Calculated properties

Q: What does HSE06 hybrid DFT give for K2NaAlH6 (Fm-3m)?
A: The computed smallest direct gap is 3.89 eV, the theoretical density is 1.69 g cm⁻³ and the E<sub>compound</sub> − E<sub>competing</sub> phases is -23 meV/atom.

Task: estimate the HSE06 hybrid DFT result for olivine-type Na<sub>2</sub>BeF<sub>4</sub>.
Answer: computed smallest direct gap 9.23 eV

Task: estimate the HSE06 hybrid DFT result for NaCuTe (Pnma).
Answer: computed smallest direct gap 1.55 eV, theoretical density 5.32 g cm⁻³ and E<sub>compound</sub> − E<sub>competing</sub> phases 20 meV/atom

Task: estimate the HSE06 hybrid DFT result for Ta2O4(TeO3) (C2).
Answer: computed smallest direct gap 4.36 eV and computed E<sub>gap</sub> with SO coupling 4.09 eV

Task: estimate the HSE06 hybrid DFT result for Cs<sub>2</sub>Se<sub>3</sub>S<sub>2</sub> (#19).
Answer: computed smallest direct gap 1.97 eV

Q: What does HSE06 hybrid DFT give for Sr2ZnWN4 (P21/m)?
A: The computed smallest direct gap is 2.93 eV.

Task: estimate the HSE06 hybrid DFT result for SiCH2Cl2 (Cc).
Answer: computed smallest direct gap 7.06 eV

Q: What does HSE06 hybrid DFT give for Sr2CdWO6 (P21/c)?
A: The computed smallest direct gap is 4.76 eV.

Q: What does HSE06 hybrid DFT give for CsTaO<sub>2</sub>F<sub>2</sub> (#189)?
A: The computed smallest direct gap is 5.55 eV.

Q: What does rev-vdW-DF2 give for CaSbS<sub>2</sub>I (#12)?
A: The computed smallest direct gap is 1.25 eV.

Task: estimate the HSE06 hybrid DFT result for NaAsF<sub>6</sub> (#87).
Answer: computed smallest direct gap 8.16 eV

Q: What does HSE06 hybrid DFT give for Ba2RuH6 (Fm-3m)?
A: The computed smallest direct gap is 3.46 eV.

Q: What does HSE06 hybrid DFT give for Li<sub>6</sub>O(PO<sub>4</sub>)Br (#216)?
A: The computed smallest direct gap is 7.06 eV.

Q: What does r2SCANh give for Li<sub>2</sub>Al<sub>2</sub>SiS<sub>6</sub> (#5)?
A: The computed smallest direct gap is 4.66 eV and the theoretical density is 2.14 g cm⁻³.

Q: What does HSE06 hybrid DFT give for Nb<sub>2</sub>NClF<sub>6</sub> (#28)?
A: The computed smallest direct gap is 2.66 eV.

Q: What does HSE06 hybrid DFT give for Rb2HgS2 (I4/mmm)?
A: The computed smallest direct gap is 3.10 eV.

Task: estimate the HSE06 hybrid DFT result for BaMg2N2 (P-3m1).
Answer: computed smallest direct gap 2.29 eV

Q: What does HSE06 hybrid DFT give for Cs<sub>3</sub>Ca<sub>2</sub>Cl<sub>7</sub> (#139)?
A: The computed smallest direct gap is 6.77 eV.

Q: What does HSE06 hybrid DFT give for orthorhombic Ta<sub>3</sub>N<sub>5</sub>?
A: The computed smallest direct gap is 2.48 eV.

Q: What does HSE06 hybrid DFT give for PdSnS (#146)?
A: The computed smallest direct gap is 0.84 eV and the theoretical density is 7.38 g cm⁻³.

Q: What does HSE06 hybrid DFT give for Cs<sub>2</sub>Ag<sub>2</sub>ZrTe<sub>4</sub> (#21)?
A: The computed smallest direct gap is 2.37 eV.

Experimentally, CdS (hexagonal, P63mc) has a band gap of 2.42 eV. Experimentally, CdS (wurtzite, P63mc) has a density of 4.84 g/cm³.
Q: What does HSE06+D3 give for CdS (#166)?
A: The computed smallest direct gap is 1.85 eV and the theoretical density is 5.04 g cm⁻³.

In experiments on CaSb2O6 (P-31m), the band gap is 3.6 eV (layered structure).
Q: What does HSE06 hybrid DFT give for PbSb2O6-type CaSb2O6 (P-31m)?
A: The computed smallest direct gap is 5.25 eV, the computed E<sub>gap</sub> with SO coupling is 4.89 eV, the theoretical density is 5.23 g cm⁻³ and the E<sub>compound</sub> − E<sub>competing</sub> phases is -98 meV/atom.

Task: estimate the HSE06 hybrid DFT result for AgInSiTe<sub>4</sub> (#7).
Answer: computed smallest direct gap 1.88 eV

Task: estimate the r2SCAN+rVV10 result for KF<sub>3</sub> (#140).
Answer: computed smallest direct gap 3.02 eV

Task: estimate the HSE06 hybrid DFT result for KLi2YF6 (Fm-3m).
Answer: computed smallest direct gap 7.45 eV, theoretical density 4.09 g cm⁻³ and E<sub>compound</sub> − E<sub>competing</sub> phases 275 meV/atom

Q: What does HSE06 hybrid DFT give for CaH<sub>2</sub> (#225)?
A: The computed smallest direct gap is 4.16 eV.

Q: What does HSE06 hybrid DFT give for Na2SnAs2 (Cmc21)?
A: The computed smallest direct gap is 0.44 eV.

Task: estimate the HSE06 hybrid DFT result for PtCs2Cl4F (P4/mmm).
Answer: computed smallest direct gap 1.78 eV

Task: estimate the HSE06 hybrid DFT result for LiB3 (P4/mbm).
Answer: computed smallest direct gap 0.41 eV

Task: estimate the HSE06 hybrid DFT result for Cs<sub>2</sub>HgP<sub>4</sub>O<sub>12</sub> (#82).
Answer: computed smallest direct gap 5.09 eV

When Cu3PSe4 (Pmn21) is measured, the band gap is 1.35 eV (optical band gap).
Q: What does HSE06 hybrid DFT give for Cu<sub>3</sub>PSe<sub>4</sub> (#31)?
A: The computed smallest direct gap is 1.07 eV.